According to DFT (PBEsol), SrNb2O6 in Pbam has a bulk modulus of 123 GPa.
At the DFT (LDA) level, V3Ru in Pm-3n (on the lattice of V3Co) (remark: doubtful: the average over energy may be far from the value at the Fermi level itself, and can even change the other way) shows a density of states within about 0.2 eV of the Fermi level of 0.776 states/eV per atom.
Measurements on Bi2S3 (Pnma) find a bulk modulus of 36.6 GPa. According to DFT (PBEsol), Bi2S3 in R-3c has a bulk modulus of 55 GPa.
According to hybrid DFT (HSE06), SrSnTe2 in Cm has an energy of formation of -1.10 eV/atom.
According to PET-MAD-S 1.6 (machine-learned potential), Al3Zn5P4 in Cm (remark: doubtful: it relaxed to a cell whose proportions differ from the given one's by over 8%) has a bulk modulus of 71 GPa.
According to DFT (PBEsol), ordered Mg0.25Zn0.75O in Cmmm (-0.8% uniaxial strain along [100]) has an energy relative to the unstrained cell of 0.436 meV/atom and a uniaxial stress, positive in tension of -1.692 GPa.
At the HISS level, TlSbF4 in C2 (+2% biaxial strain in the (001) plane) shows a lowest optical phonon at the zone centre (negative if imaginary) of 38.23 cm⁻¹.
In experiments on unstrained SrO (Fm-3m), the volume is 17.18 Å³/atom (diffraction). At the PBEsol+D3 level, rock salt strontium oxide (-2.4% biaxial strain in the (110) plane) shows a volume of 16.1 Å³/atom.